First-principles data

Formula; Symmetry; System; Theory; Remark; Result; lab value
AlAu3; P4/mmm; -; GGA-PBEsol; -; formation energy -0.22 eV/atom; -
TaLaAs; P4/nmm; in the unit cell of LaZrAs; SCAN; -; density of states within about 0.2 eV of the Fermi level 1.058 states/eV per atom; -
InS; R3m; -; r2SCAN+D3(BJ); without LO-TO splitting; highest zone-center phonon frequency 296 cm-1; InS (Pnnm): highest zone-centre phonon 317.6 cm⁻¹ (single crystal, 300 K, Raman scattering)
PtLuP; Amm2; -; HSE12s; -; density of states within about 0.4 eV of the Fermi level 0.290 states/eV per atom; -
InAlO3; R3m; +1% uniaxial strain along [11-20]; GGA-PBEsol; without LO-TO splitting; highest zone-center phonon frequency 647 cm-1; -
TlIn4Br5; Immm; -; r²SCAN; -; "mean electronic relative permittivity 5.547; long-wavelength refractive index (mean over directions) 2.355"; -
Bi2Na2O2SSe; P4mm; -; HSE06+D3(BJ); doubtful: it includes the strain energy of another functional's geometry; formation energy -1.05 eV/atom; -
CaLaRu2Sn2; P4mm; +1.5% biaxial strain in the (001) plane; r²SCAN; -; "density of states within about 0.2 eV of the Fermi level 0.560 states/eV per atom; energy relative to the unstrained cell 6.126 meV/atom; mean in-plane stress, positive in tension 2.657 GPa"; -
CuMo5; P4/mmm; -; DFT-LDA; -; density of states within about 0.2 eV of the Fermi level 0.887 states/eV per atom; -
ScYCs2S4; P-3m1; -; MS-PBEl; -; volume 28.4 Å³/atom; -
SnZnZr4; I422; -; SCAN; doubtful: it includes the strain energy of another functional's geometry; formation energy -0.40 eV/atom; -
GaAl2Zr6N3; C2/m; -; SevenNet-0 (machine-learned potential); -; formation energy -1.11 eV/atom; -
Zn3MgS2Se2; Fmm2; in the unit cell of MgCd3S2Se2; PET-OMat-S (machine-learned potential); without LO-TO splitting; highest zone-center phonon frequency 234 cm-1; -
AuCaSr3; Pm-3m; -; r²SCAN; -; volume 46.4 Å³/atom; -
AsNS2F6; C2/m; -; optB88-vdW; -; volume 15.2 Å³/atom; -
CaAgSiGe2; I4mm; -; r²SCAN; -; "density 5.301 g/cm³; mean distance to the nearest neighbour 2.662 Å; lattice constant a 4.383 Å; lattice constant c 10.48 Å; mean distance from the Ag site to its 5 nearest neighbours 2.607 Å"; -
Ni3Si; Pm-3m; -; PET-OMAD-S (machine-learned potential); -; volume 10.4 Å³/atom; -
In2PAs; P21/m; -; r²SCAN; doubtful; mean electron effective mass 0.06 m_e; -
Ag3Fe3O4; R-3m; -; DFT-LDA; not the ground state; "density of states within about 0.2 eV of the Fermi level 1.089 states/eV per atom; spin polarisation near the Fermi level -82.70 %; largest spin moment on one atom 3.187 μB"; -
Rh2MgSi; P4/mmm; -; r²SCAN; -; "resistivity times mean free path, ρλ (in the basal plane) 19.18 10⁻¹⁶ Ω m²; resistivity times mean free path, ρλ (along c) 9.689 10⁻¹⁶ Ω m²"; -
ZnCo2Nb; Fm-3m; -; PET-OMat-S (machine-learned potential); -; lowest optical phonon at the zone centre (negative if imaginary) 198.6 cm⁻¹; -
IrSi; P21/c; -; r²SCAN; -; density of states within about 0.2 eV of the Fermi level 0.087 states/eV per atom; -
Ta2K3PO9; P-3m1; -; r²SCAN; without LO-TO splitting; highest zone-center phonon frequency 915 cm-1; -
Nb2TiSb; P42/mmc; -; GGA-PBEsol; -; calculated band gap 0.00 eV; -